| compound | symmetry | system | experimental value | method | calculated smallest direct gap [eV] |
|---|---|---|---|---|---|
| GeSi$_{2}$O$_{6}$ | No. 21 | - | - | HSE06@PBE | 6.463 |
| Ta$_{2}$O$_{5}$ (ditantalum pentoxide) | No. 65 | +1% (100) biaxial strain | unstrained Ta2O5 (Amm2): band gap = 4.0 eV (powder, diffuse reflectance) | HSE06@PBE | 4.467 |